Calculated properties

crystal & space group & system & theory & remark & result & expt. \\
\hline
Ga$_3$AsP$_2$ & Cmc2$_1$, no. 36 & (1 0 0)-oriented surface, 5.8 Å thick layer & HSE06@PBE & - & ionization energy 5.93 eV & - \\
ordered Hf$_{0.5}$Zr$_{0.5}$Cl$_4$ & P2, no. 3 & - & DFT-LDA & - & electron effective mass m* 2.57 m₀ & - \\
BaHgO$_2$ & R$\bar{3}$m, no. 166 & neutral Hg$_{\mathrm{Ba}}$ defect, periodic cell with 28 atoms & RPBE & - & computed largest eigenvalue gap in the neighborhood of the Fermi level 1.862 eV; computed E$_{LUMO}$ − E$_{HOMO}$ 1.862 eV & - \\
NbMoCo$_2$Si$_2$ & Pmn2$_1$, no. 31 & - & GGA-PBE & - & formation enthalpy -0.62 eV/atom & - \\
ordered Ge$_{1.5}$Si$_{1.5}$N$_4$ & Pm, no. 6 & neutral v$_{\mathrm{Ge}}$ defect (site 3 of 3), periodic cell with 28 atoms & PBE+D3 & - & total spin moment m$_s$ of the cell 4 Bohr magnetons; largest on-site spin moment 0.845 Bohr magnetons & - \\
wolframite-type magnesium tungsten oxide & - & - & GGA-PBE & - & formation enthalpy -2.44 eV/atom & formation enthalpy = -1517 kJ/mol (298 K, Kubaschewski's thermochemical tables) \\
CuBiS2 & Pnma & (010) surface, 9.7 Å film & GGA-PBEsol & - & EA 4.30 eV & - \\
GeBi$_2$S$_2$Te$_2$ & - & As$_{\mathrm{S}}$ defect (6-fold site) in a sheet, substitution level 1/8 & GGA-PBEsol & doubtful & WF 5.52 eV & - \\
InBiF$_4$ & P2$_1$, no. 4 & - & GGA-PBE & - & electron effective mass m* 0.84 m₀ & - \\
YScTa$_2$O$_8$ & P2, no. 3 & - & GGA-PBE & doubtful: it includes the strain energy of another functional's geometry & formation enthalpy -3.21 eV/atom & - \\
HfTiV$_2$Zn$_{12}$ & I4/mmm, no. 139 & - & GGA-PBE & - & formation enthalpy -0.11 eV/atom & - \\
Sr$_3$AlN$_3$ & P6$_3$/m, no. 176 & - & PW91 & - & formation enthalpy -1.13 eV/atom & - \\
CaSiTe$_3$ & R3m, no. 160 & 2D sheet, 1-layer slab & rev-vdW-DF2 & - & computed band gap 0.00 eV & - \\
PtPdSi$_2$ & Pmn2$_1$, no. 31 & - & GGA-PBE & doubtful: it includes the strain energy of another functional's geometry & formation enthalpy -0.58 eV/atom & - \\
stishovite (silicon dioxide) & - & (0 0 1)-oriented surface, 8.1 Å thick layer & PW91 & - & ionization energy 6.91 eV & SiO2 (amorphous): ionisation energy = 9.4 eV \\
Bi$_2$ScFeO$_6$ & R3, no. 146 & - & DFT-LDA & - & formation enthalpy -1.96 eV/atom & - \\